{"compound": "Fe3CoNi2", "space_group": "P4/mmm", "method": "SevenNet-0 (machine-learned potential)", "softest optical mode frequency at q = 0 (negative if unstable) [1/cm]": 92.05}
{"compound": "InGaPSb", "space_group": "Pmm2", "system": "biaxially strained by -1.2% in the (100) plane", "method": "SevenNet-l3i5+D3(BJ) (machine-learned potential)", "softest optical mode frequency at q = 0 (negative if unstable) [1/cm]": 72.00}
{"compound": "IrCu2NiAl4", "space_group": "Pmm2", "method": "SevenNet-l3i5 (machine-learned potential)", "softest optical mode frequency at q = 0 (negative if unstable) [1/cm]": -46.31}
{"compound": "In₃SbP₂", "space_group": "I4̄m2", "system": "biaxially strained by -1.5% in the (110) plane", "method": "PET-OMat-S (machine-learned potential)", "softest optical mode frequency at q = 0 (negative if unstable) [1/cm]": 39.80}
{"compound": "CO2", "space_group": "P6222", "method": "DFT (PBEsol)", "softest optical mode frequency at q = 0 (negative if unstable) [1/cm]": -245.3, "average high-frequency dielectric constant": 3.330}
{"compound": "TiCoNi3Si10", "space_group": "R3m", "method": "PET-OMat-S (machine-learned potential)", "softest optical mode frequency at q = 0 (negative if unstable) [1/cm]": 65.66}
{"compound": "GaAlPAs", "space_group": "R3m", "system": "+1% biaxial strain in the (11-20) plane, other dimensions held", "method": "DFT (PBEsol)", "softest optical mode frequency at q = 0 (negative if unstable) [1/cm]": 82.05}
{"compound": "Ca₂SnTiO₆", "space_group": "Pmm2", "method": "rigid-ion Morse (force field)", "remark": "doubtful", "softest optical mode frequency at q = 0 (negative if unstable) [1/cm]": 72.10}
{"compound": "α-tellurium dioxide", "space_group": "P4₁2₁2", "system": "-2.4% [110] uniaxial strain", "method": "DFT (PBEsol)", "softest optical mode frequency at q = 0 (negative if unstable) [1/cm]": 58.25, "average high-frequency dielectric constant": 6.233, "directionally averaged long-wavelength refractive index": 2.497, "lab value": "unstrained TeO2 (P41212): refractive index 2.26 (at 633 nm); unstrained TeO2 (alpha, tetragonal paratellurite, P41212): electronic permittivity 5.38 (single crystal, along c, 300 K, FT-IR reflectance)"}
{"compound": "cubic calcium stannate", "method": "PET-OMat-S (machine-learned potential)", "softest optical mode frequency at q = 0 (negative if unstable) [1/cm]": -137.5}
{"compound": "GaAlNP", "space_group": "P3m1", "method": "MACE-MPA-0+D3(BJ) (machine-learned potential)", "softest optical mode frequency at q = 0 (negative if unstable) [1/cm]": 114.3}
{"compound": "FeCo₂Pt₂", "space_group": "I4/mmm", "method": "EAM (force field)", "remark": "doubtful: it relaxed to a cell whose proportions differ from the given one's by over 8%", "softest optical mode frequency at q = 0 (negative if unstable) [1/cm]": 89.83}
{"compound": "Mg₂TlAl", "space_group": "F4̄3m", "method": "PET-OMat-S (machine-learned potential)", "softest optical mode frequency at q = 0 (negative if unstable) [1/cm]": 94.84}
{"compound": "In₂AlGaSe₆", "space_group": "P6̄m2", "method": "SevenNet-0 (machine-learned potential)", "softest optical mode frequency at q = 0 (negative if unstable) [1/cm]": -76.99}
{"compound": "Sn3N4", "space_group": "I-43d", "method": "MACE-MPA-0 (machine-learned potential)", "softest optical mode frequency at q = 0 (negative if unstable) [1/cm]": 77.81}
{"compound": "Mg2PI", "space_group": "R3m", "method": "PBE+D3(BJ)", "softest optical mode frequency at q = 0 (negative if unstable) [1/cm]": 49.25}